First-principles data

Calculations on GaAlNP in P3m1 (+1% uniaxial strain along [0001]) with GGA-PBEsol yield a volume of 15.1 Å³/atom.
With AM05, we obtain for monoclinic Fe3MnNi4 in P2/m, monoclinic (+0.75% (001) biaxial strain) a net magnetic moment μ of 1.48 μ_B/atom.
Calculations on rhombohedral AlInO3 in R-3c, rhombohedral with PW91 yield an E_form of -2.27 eV atom⁻¹.
With GGA-PBE, we obtain for orthorhombic copper silver sulfide (AgCuS) in Cmcm, orthorhombic (+1.5% (001) biaxial strain) a frequency of the lowest Γ-point optical mode (negative values denote imaginary frequencies) of 39.83 cm⁻¹.
Calculations on hexagonal zinc monosulfide (ZnS) in P63mc, hexagonal (+1.6% (0001) biaxial strain) with PET-MAD-S 1.6+D3(BJ) (machine-learned potential) yield a volume of 19.7 Å³/atom. Experiment gives unstrained ZnS (16-layer polytype, P63mc) a volume of 19.78 Å³/atom (diffraction).
Calculations on Cu2Sc3GaO8 in R-3m with MACE-MPA-0 (machine-learned potential) yield a volume of 11.8 Å³/atom.
With r²SCAN, we obtain for RbIn3Se2 in P6/mmm an average DOS within approximately ±0.2 eV of the Fermi level of 0.296 states/eV per atom.
Calculations on orthorhombic GeSi in Pmc21, orthorhombic with MACE-MPA-0 (machine-learned potential) yield an E_form of 0.01 eV atom⁻¹.
With GGA-PBEsol, we obtain for tetragonal C4CdN4S4Zn in I-4, tetragonal (+1.2% (001) biaxial strain) an a-axis lattice constant of 11.16 Å, a unit-cell parameter c of 4.572 Å, a theoretical density of 2.392 g/cc, a mean nearest-neighbour (NN) spacing of 1.460 Å, a minimum first-shell distance around C of 1.175 Å and a largest C–ligand distance in the first coordination shell of 1.175 Å. When unstrained C4CdN4S4Zn (I-4) is measured, a = 11.135, c = 4.376 Å (X-ray diffraction).
Calculations on trigonal titanium(IV) oxide (TiO2) in P3121, trigonal (+0.5% strain applied along the [11-20] axis) with r²SCAN yield a CBM effective mass of 1.21 m_e. When unstrained TiO2 (anatase, I41/amd) is measured, the electron mass is 1 m_e (single crystal).
Calculations on trigonal AlCuF6Mn in P-31c, trigonal with PBE+U yield a highest spin moment of any atom of 4.700 μB.
With GGA-PBE, we obtain for orthorhombic MoNb2W in Pmm2, orthorhombic an average DOS within approximately ±0.2 eV of the Fermi level of 0.624 states/eV per atom.
Calculations on trigonal Au3IPRb in P3m1, trigonal with GGA-PBEsol yield a volume of 31.0 Å³/atom.
With revPBE+D3(BJ), we obtain for rhombohedral CdSeTeZn in R3m, rhombohedral (+1.6% (0001) biaxial strain) a frequency of the lowest Γ-point optical mode (negative values denote imaginary frequencies) of 34.42 cm⁻¹.
With SevenNet-0+D3(BJ) (machine-learned potential), we obtain for ZnSnO2 in I4mm (remark: without LO-TO splitting) a highest optical phonon frequency at Γ of 464 cm⁻¹.
Calculations on orthorhombic CdO4Sn2Zn in Imm2, orthorhombic (P = 3 GPa) with rev-vdW-DF2 (remark: doubtful) yield a hole effective mass (harmonic mean over directions) of 0.367 m_e.